Calculated properties

tetragonal CoH2Pd2 (I4/mmm) / DFT-PBE / E_form 0.10 eV atom⁻¹
monoclinic ClO2U (P21/m) / r2SCAN+rVV10 / magnetic moment per atom 0.00 Bohr magnetons per atom
monoclinic F2I2Sn (C2/m) / r2SCAN+rVV10 / magnetic moment per atom 0.00 Bohr magnetons per atom
triclinic CsTe3V3 (P-1) / r2SCAN+rVV10 / calculated electronic band gap 0.24 eV
rhombohedral NdRbTe2 (R-3m) / DFT-r2SCAN / volume per atom 39.9 Å3/atom; vs lab value: volume 38.70 Å³/atom (diffraction)
trigonal AlCdLu (P-3m1) / DFT-r2SCAN / mass density 8.01 g/cc / ΔE vs. competing phases 71 meV/atom / cohesive energy of the solid 3.34 eV atom⁻¹ / total DOS at the Fermi energy 0.56 per eV per atom
Cu3Ni2S12 (P2/m) / r2SCAN+rVV10 / E_form -0.25 eV atom⁻¹
hexagonal GdThTl (P63/mmc) / DFT-PBE / magnetic moment per atom 0.00 Bohr magnetons per atom
rhombohedral zinc hexafluorozirconate (R-3), no spin / DFT-r2SCAN / mass density 3.84 g/cc / cohesive energy of the solid 5.04 eV atom⁻¹
tetragonal GeTeZr (P4/nmm) / DFT-r2SCAN / magnetic moment per atom 0.00 Bohr magnetons per atom
orthorhombic LiS2Y (P212121) / DFT-HSE06 / calculated minimum vertical gap between the valence and conduction bands 3.21 eV
V3BrCl5 (Cm) / DFT-r2SCAN / mass density 3.57 g/cc / ΔE vs. competing phases 63 meV/atom / cohesive energy of the solid 4.01 eV atom⁻¹
orthorhombic B3Cr2Mn (Cmcm) / r2SCAN, under hydrostatic pressure / hydrostatic bulk modulus 255 GPa
tetragonal In3Pd4Tb (P4/mmm) / DFT-PBE / E_form -0.63 eV atom⁻¹
triclinic AgCl6Tc (P-1) / r2SCAN+rVV10 / volume per atom 22.4 Å3/atom
orthorhombic lutetium(III) telluride (Fddd) / r2SCAN+D4 / magnetic moment per atom 0.00 Bohr magnetons per atom
hexagonal B2Co3Lu (P6/mmm) / DFT-PBE / modulus of rigidity (G) 130.3 GPa / elastic modulus (E) 325 GPa
cubic Al3Li4Os4Ta5 (P-43m) / DFT-PBE / magnetic moment per atom 0.00 Bohr magnetons per atom
CrTiO4 (P2/c) / DFT-PBE / highest magnetic moment on any atom 1.66 μB / magnetisation μ_0M 0.35 T / magnitude of the spin polarisation of the Fermi-level density of states 100 % / energy by which FM order is favored over the best competing order 19 meV per magnetic atom
tetragonal CsF4Ti (P4/mmm) / r2SCAN+rVV10 / bulk modulus 54 GPa
HfHg (P4/nmm) / DFT-r2SCAN / modulus of rigidity (G) 30 GPa / elastic modulus (E) 82 GPa
Ba2GaTaO6 (Fm-3m) / evGW0 / calculated electronic band gap 6.08 eV
orthorhombic BeCu2Mn2P2 (Cmcm) / r2SCAN+rVV10 / mass density 5.98 g/cc / ΔE vs. competing phases 87 meV/atom / cohesive energy of the solid 4.02 eV atom⁻¹ / total DOS at the Fermi energy 0.25 per eV per atom
delafossite copper gallium oxide (R-3m) / an optimally tuned hybrid (PBE-based) / tuned fraction of short-range exact exchange 26.1 % / ⟨r²⟩ − ⟨r⟩² of the Wannier function used for tuning 0.96 Å²